At the hybrid DFT (HSE06) level, Rb<sub>2</sub>NiBr<sub>2</sub>Cl<sub>2</sub> in Cmmm shows a calculated direct band gap of 2.88 eV.
According to G₀W₀@HSE06, lanthanum oxybromide in P4/nmm (structure relaxed at the r²SCAN level) has a calculated direct band gap of 6.56 eV. When it is measured, the optical gap is 5.35 eV (powder, diffuse reflectance edge).
According to evGW0, indium vanadate in Cmcm (structure relaxed at the r²SCAN level) has a calculated direct band gap of 5.64 eV.
According to evGW0, B1 silver bromide (structure relaxed at the r²SCAN level) has a calculated direct band gap of 4.32 eV. When AgBr (phase not stated) is measured, the smallest direct gap is 4.44 eV (4.2 K, exciton peak plus binding energy, optical absorption).
According to G₀W₀@PBE, RbAg2SbS4 in P3221 (on the r2SCAN+rVV10 structure) has a calculated direct band gap of 1.96 eV.
According to GW (G₀W₀@r2SCAN), AgCd2InS4 in I-42m has a calculated direct band gap of 2.04 eV, a calculated E<sub>g</sub>^SOC of 2.03 eV and a calculated minimum direct band gap with spin-orbit coupling of 2.03 eV.
At the GW (G₀W₀@r2SCAN) level, příbramite (copper antimony diselenide) shows a calculated direct band gap of 1.26 eV, a calculated E<sub>g</sub>^SOC of 1.17 eV and a calculated minimum direct band gap with spin-orbit coupling of 1.20 eV. Measurements on it find an optical gap of 1.04 eV (taken as an indirect gap, at an unstated temperature, by diffuse reflectance, on a powder).
At the G₀W₀@HSE06 level, rock salt ytterbium telluride (geometry optimized with HSE06) shows a calculated direct band gap of 2.41 eV.
At the DFT (r2SCAN) level, Ce<sub>3</sub>Cu<sub>3</sub>Sb<sub>4</sub> in I-43d shows a calculated direct band gap of 0.36 eV.
At the GW (G₀W₀@r2SCAN) level, CrTi2F9 in C2 shows a calculated direct band gap of 1.69 eV, a calculated E<sub>g</sub>^SOC of 1.65 eV, a Z factor at the valence band edge of 0.49 and a Z<sub>CBM</sub> of 0.54.
According to G₀W₀@r2SCAN, plus r2SCAN's shift by spin-orbit coupling, KCu<sub>3</sub>S<sub>2</sub> in C2/m (structure relaxed at the r²SCAN level) has a calculated direct band gap of 1.61 eV. Measurements on KCu3S2 (C2/m) find a band gap of 1.46 eV (powder, UV-vis absorption).
According to GW (G₀W₀@HSE06), Ag2SnTeSe2 in Cmc21 has a calculated direct band gap of 1.07 eV, a calculated E<sub>g</sub>^SOC of 0.97 eV and a calculated minimum direct band gap with spin-orbit coupling of 0.97 eV.
At the GW (G₀W₀@r2SCAN) level, LaSeF in P63/mmc shows a calculated direct band gap of 3.18 eV, a calculated E<sub>g</sub>^SOC of 3.04 eV and a calculated minimum direct band gap with spin-orbit coupling of 3.04 eV. In the lab, LaSeF (P63/mmc) shows a band gap of 2.81 eV (powder, diffuse reflectance).
At the DFT (r2SCAN) level, Li<sub>2</sub>UNpN<sub>4</sub> in I-4m2 shows a calculated direct band gap of 0.64 eV.
At the G₀W₀@PBE level, wittichenite (BiCu<sub>3</sub>S<sub>3</sub>) (structure relaxed at the r²SCAN level) shows a calculated direct band gap of 1.72 eV. Measurements on BiCu3S3 (P212121) find a smallest direct gap of 1.18 eV (film, 80 K, optical absorption onset).
At the G₀W₀@PBE level, wurtzite-stannite Cu<sub>2</sub>MgSiS<sub>4</sub> (structure relaxed at the r²SCAN level) shows a calculated direct band gap of 3.16 eV. In the lab, it shows a band gap of 3.2 eV (orthorhombic).
At the GW (G₀W₀@r2SCAN) level, CZTS in Pmn2<sub>1</sub> shows a calculated direct band gap of 1.12 eV, a calculated E<sub>g</sub>^SOC of 1.12 eV and a calculated minimum direct band gap with spin-orbit coupling of 1.12 eV.
According to GW (G₀W₀@r2SCAN), ThRb2F6 in #189 has a calculated direct band gap of 10.81 eV, a calculated E<sub>g</sub>^SOC of 10.70 eV and a calculated minimum direct band gap with spin-orbit coupling of 10.78 eV.
According to GW (G₀W₀@r2SCAN), BaLaAlO4 in P212121 has a calculated direct band gap of 6.77 eV, a calculated E<sub>g</sub>^SOC of 6.76 eV and a calculated minimum direct band gap with spin-orbit coupling of 6.76 eV.
At the hybrid DFT (HSE06) level, Rb<sub>2</sub>Fe<sub>2</sub>Br<sub>7</sub> in P1 shows a calculated direct band gap of 1.60 eV.
At the GW (G₀W₀@r2SCAN) level, Cu<sub>2</sub>ZnGeTeS<sub>3</sub> in Cm shows a calculated direct band gap of 1.13 eV, a calculated E<sub>g</sub>^SOC of 1.13 eV and a calculated minimum direct band gap with spin-orbit coupling of 1.13 eV.
According to GW (G₀W₀@HSE06), Cu<sub>2</sub>CdGeTeSe<sub>3</sub> in Cm has a calculated direct band gap of 1.05 eV, a calculated E<sub>g</sub>^SOC of 0.99 eV and a calculated minimum direct band gap with spin-orbit coupling of 0.99 eV.
At the GW (G₀W₀@r2SCAN) level, thallium metavanadate in Pbcm shows a calculated direct band gap of 4.67 eV, a calculated E<sub>g</sub>^SOC of 4.57 eV and a calculated minimum direct band gap with spin-orbit coupling of 4.65 eV.
According to hybrid DFT (HSE06), Rb<sub>6</sub>Co<sub>3</sub>Cl<sub>14</sub> in P1 has a calculated direct band gap of 1.59 eV.
At the r2SCAN+U level, MgCoFeO<sub>4</sub> in P4<sub>1</sub>22 shows a calculated direct band gap of 2.44 eV.
At the GW (G₀W₀@r2SCAN) level, Zn<sub>2</sub>Ge<sub>3</sub>O<sub>8</sub> in P4<sub>3</sub>32 shows a calculated direct band gap of 5.41 eV, a calculated E<sub>g</sub>^SOC of 5.38 eV and a calculated minimum direct band gap with spin-orbit coupling of 5.41 eV.
At the hybrid DFT (HSE06) level, Fr<sub>2</sub>CuF<sub>8</sub> in I4/mmm shows a calculated direct band gap of 2.28 eV and a calculated E<sub>g</sub>^SOC of 2.28 eV.
At the GW (G₀W₀@HSE06) level, Cu<sub>2</sub>HgGeSe<sub>2</sub>S<sub>2</sub> in Fmm2 shows a calculated direct band gap of 1.05 eV, a calculated E<sub>g</sub>^SOC of 1.02 eV and a calculated minimum direct band gap with spin-orbit coupling of 1.04 eV.
According to hybrid DFT (HSE06), RbKBiF<sub>6</sub> in P-31c has a calculated direct band gap of 1.63 eV and a calculated E<sub>g</sub>^SOC of 1.54 eV.
At the GW (G₀W₀@r2SCAN) level, Sr3Lu4O9 in R3 shows a calculated direct band gap of 5.64 eV, a calculated E<sub>g</sub>^SOC of 5.45 eV and a calculated minimum direct band gap with spin-orbit coupling of 5.45 eV.
At the GW (G₀W₀@HSE06) level, half-Heusler yttrium palladium bismuthide shows a calculated direct band gap of 0.19 eV, a calculated E<sub>g</sub>^SOC of 0.10 eV and a calculated minimum direct band gap with spin-orbit coupling of 0.10 eV. Experiment gives it a band gap of 0.1 eV (4.6 K, scanning tunnelling spectroscopy).
At the GW (G₀W₀@r2SCAN) level, Cu<sub>2</sub>MgGeTe<sub>4</sub> in I-42m shows a calculated direct band gap of 0.97 eV, a calculated E<sub>g</sub>^SOC of 0.78 eV and a calculated minimum direct band gap with spin-orbit coupling of 0.80 eV.